Simulation summary

Compound & Space group & Theory & Remark & Result & measured \\
\hline
fcc Ag & - & revTPSS & - & lattice parameter along the a axis 4.051 Å & a = 4.09 Å (fcc, in calcined multiphase oxide composite powder, XRD Rietveld refinement) \\
α-Sm & R-3m & AM05 & - & lattice parameter along the a axis 3.595 Å; cell parameter along the c axis 25.940 Å & a = 3.629, c = 26.2 Å (hexagonal axes, X-ray diffraction) \\
InO3H3 & R-3 & optB86b-vdW & - & lattice parameter along the a axis 11.335 Å; cell parameter along the c axis 6.865 Å & - \\
tetragonal BaC2 & I4/mmm & revPBE+D3 & - & lattice parameter along the a axis 4.371 Å; cell parameter along the c axis 7.209 Å & a = 4.4, c = 7.04 Å (CaC2 type) \\
AlB2-type CrB2 & P6/mmm & vdW-DF3-opt2 & - & lattice parameter along the a axis 2.945 Å; cell parameter along the c axis 3.033 Å & a = 2.969 Å (hexagonal) \\
Ta2Tl4S11 & P-1 & HSEsol & - & lattice parameter along the a axis 7.853 Å; lattice parameter b 8.918 Å; cell parameter along the c axis 13.121 Å; α 72.57 deg; interaxial angle β 89.03 deg; unit-cell parameter γ 85.20 deg & - \\
antifluorite Na2O & - & r²SCAN+rVV10 & - & lattice parameter along the a axis 5.477 Å & a = 5.56 Å (cF12) \\
CsCl-type RhHo & - & PBE+D3 & - & lattice parameter along the a axis 3.367 Å & a = 3.377 Å (CsCl type, 298 K) \\
VAlTe2O8 & P2_1/c & RPBE & it relaxed far from the starting structure & lattice parameter along the a axis 9.435 Å; lattice parameter b 4.975 Å; cell parameter along the c axis 18.125 Å; interaxial angle β 110.91 deg & a = 7.935 Å (298 K, X-ray diffraction, on the paper's own axes) \\
Bi6Cu3S10I & Pnma & PBE0 & - & lattice parameter along the a axis 17.612 Å; lattice parameter b 4.001 Å; cell parameter along the c axis 27.513 Å & a = 17.476, b = 4.008, c = 27.391 Å (296 K, diffraction, on the paper's own axes) \\
marcasite-type CrSb2 & - & B3LYP & - & lattice parameter along the a axis 6.222 Å; lattice parameter b 7.095 Å; cell parameter along the c axis 3.381 Å & a = 6.02 Å (γ oP6, on the paper's own axes) \\
CdSmCsSe3 & Cmcm & DFT-LDA & - & lattice parameter along the a axis 4.223 Å; lattice parameter b 15.441 Å; cell parameter along the c axis 10.971 Å & a = 4.3, b = 15.779, c = 11.201 Å (153 K, diffraction, on the paper's own axes) \\
zero-dimensional perovskite PbCs4Br6 & - & r²SCAN+rVV10 & - & lattice parameter along the a axis 13.597 Å; cell parameter along the c axis 17.244 Å & a = 13.73, c = 17.32 Å (trigonal, hexagonal setting, powder X-ray diffraction) \\
ZrLa2S5 & Pnma & B3LYP & - & lattice parameter along the a axis 11.944 Å; lattice parameter b 8.210 Å; cell parameter along the c axis 7.581 Å & a = 11.478, b = 8.201, c = 7.38 Å (100 K, diffraction, on the paper's own axes) \\
CrSmO3 & Pnma & r²SCAN+D3 & - & lattice parameter along the a axis 5.507 Å; lattice parameter b 7.617 Å; cell parameter along the c axis 5.330 Å & a = 3.812 Å (perovskite, cubic or pseudocubic perovskite cell, on the paper's own axes) \\
CrB-type PtZr & - & PBE0 & - & lattice parameter along the a axis 3.377 Å; lattice parameter b 10.423 Å; cell parameter along the c axis 4.309 Å & - \\
rock-salt LuN & - & PBE+D3 & - & lattice parameter along the a axis 4.723 Å & a = 4.765 Å (rocksalt) \\
HoPt3 & Pm-3m & r²SCAN0 & - & lattice parameter along the a axis 4.052 Å & a = 4.058 Å (ordered Cu3Au type) \\
Al3SrLiN4 & P-1 & hybrid DFT (HSE06) & - & lattice parameter along the a axis 5.828 Å; lattice parameter b 7.460 Å; cell parameter along the c axis 9.901 Å; α 83.62 deg; interaxial angle β 76.82 deg; unit-cell parameter γ 79.59 deg & - \\
AlN & F-43m & DFT (PBEsol) & - & lattice parameter along the a axis 4.378 Å & a = 4.38 Å (zincblende) \\
YGa & Cmcm & DFT (r2SCAN) & - & lattice parameter along the a axis 4.321 Å; lattice parameter b 10.866 Å; cell parameter along the c axis 4.071 Å & a = 4.302, b = 10.86, c = 4.073 Å (diffraction, on the paper's own axes) \\
RhHf & Pm-3m & r²SCAN+rVV10 & - & lattice parameter along the a axis 3.242 Å & a = 3.227 Å (CsCl type, X-ray diffraction) \\
calcite (CaCO3) & - & r²SCAN0 & - & lattice parameter along the a axis 4.980 Å; cell parameter along the c axis 16.955 Å & a = 4.99, c = 17 Å (calcite) \\
AlB2-type LuB2 & P6/mmm & LAK & - & lattice parameter along the a axis 3.249 Å; cell parameter along the c axis 3.726 Å & a = 3.246, c = 3.704 Å (hexagonal) \\